Q: What does revM11 give for Rb2BaZn2S4 (space group C2/m)?
A: The calculated band gap is 7.50 eV.

Task: estimate the hybrid DFT (HSE06) result for ordered Mg₀.₂₅Zn₀.₇₅Se (space group P-4m2) (using the CdZn₃Se₄ cell parameters).
Answer: calculated band gap 2.48 eV

Task: estimate the hybrid DFT (HSE06) result for Pr₂Zr₂O₅S₂ (space group I4/mmm).
Answer: calculated band gap 3.01 eV

Task: estimate the HSE06+D3 result for C10H2F2O2S2 (space group C2/c).
Answer: calculated band gap 1.96 eV

Q: What does hybrid DFT (HSE06) give for Y₃ScIn₄ (space group Im-3m) (using the Y₃ScAl₄ cell parameters)?
A: The calculated band gap is 0.00 eV.

Q: What does hybrid DFT (HSE06) give for PdIn5 (space group P4/mmm) (+1.5% uniaxial strain along [110], other dimensions held)?
A: The calculated band gap is 0.00 eV.

Q: What does MN15 give for Ag2GeS3 (space group Cc) (+3% biaxial strain in the (001) plane, other dimensions held)?
A: The calculated band gap is 2.98 eV.
Experiment gives Ag2GeS3 (Cmc21) an optical gap of 2.04 eV (extrapolated as for an indirect gap, at an unstated temperature, by diffuse reflectance, on a polycrystalline sample).

Task: estimate the DFT (r2SCAN) result for AlBiS (space group Pnma).
Answer: calculated band gap 0.00 eV

Q: What does DFT (r2SCAN) give for Nb₂Co₂GeTi (space group Pmc2₁)?
A: The calculated band gap is 0.00 eV.

Task: estimate the B3LYP result for C₄H₁₆Cl₆N₂Pt (space group Immm) (-2.4% [100] uniaxial strain).
Answer: calculated band gap 3.87 eV

Q: What does hybrid DFT (HSE06) give for ScNi₆Zn (space group P-6m2)?
A: The calculated band gap is 0.00 eV.

Task: estimate the r2SCAN+SOC result for ZrPd₅Ga (space group P4/mmm) (-2% [001] uniaxial strain).
Answer: calculated band gap 0.00 eV

Q: What does DFT (r2SCAN) give for Li₃MgRe₂Pd₁₈ (space group I4mm)?
A: The calculated band gap is 0.00 eV.

Q: What does hybrid DFT (HSE06) give for ordered Cs₁.₅Na₁.₅Bi (space group P3m1)?
A: The calculated band gap is 0.16 eV.

Q: What does AM05 give for D019 Ti₃In (+1% [1-100] uniaxial strain)?
A: The calculated band gap is 0.00 eV.

Q: What does hybrid DFT (HSE06) give for cubic BaFeO₃ (space group Pm-3m) (+2.4% [001] uniaxial strain)?
A: The calculated band gap is 0.00 eV.

Task: estimate the Hartree-Fock result for Cd₇STe₆ (space group I-4m2).
Answer: calculated band gap 7.09 eV

Task: estimate the DFT (PBEsol) result for CrVMoN₃ (space group P3m1) (remark: doubtful).
Answer: calculated band gap 0.00 eV

Task: estimate the evGW@r2SCAN result for NaScO2 (space group R-3m).
Answer: calculated band gap 4.22 eV

Q: What does LAK give for RbFeF₆ (space group R-3m) (using the RbRuF₆ cell parameters)?
A: The calculated band gap is 2.17 eV.

Q: What does DD-r2SCANH give for CdSnO₃ (space group R-3c) ((0001) in-plane biaxial strain of +1%)?
A: The calculated band gap is 2.91 eV.
Experimentally, unstrained CdSnO3 (perovskite) has a band gap of 3.0 eV.

Task: estimate the hybrid DFT (HSE06) result for CuAlS2 (space group R3m).
Answer: calculated band gap 0.88 eV
Experiment gives CuAlS2 (chalcopyrite, I-42d) a band gap of 3.49 eV.

Task: estimate the PBEsol+DMFT result for YTi₂Co₃ (space group P4/mmm).
Answer: calculated band gap 0.00 eV

Task: estimate the hybrid DFT (HSE06) result for Hf₃Te₂Se (space group R32).
Answer: calculated band gap 0.00 eV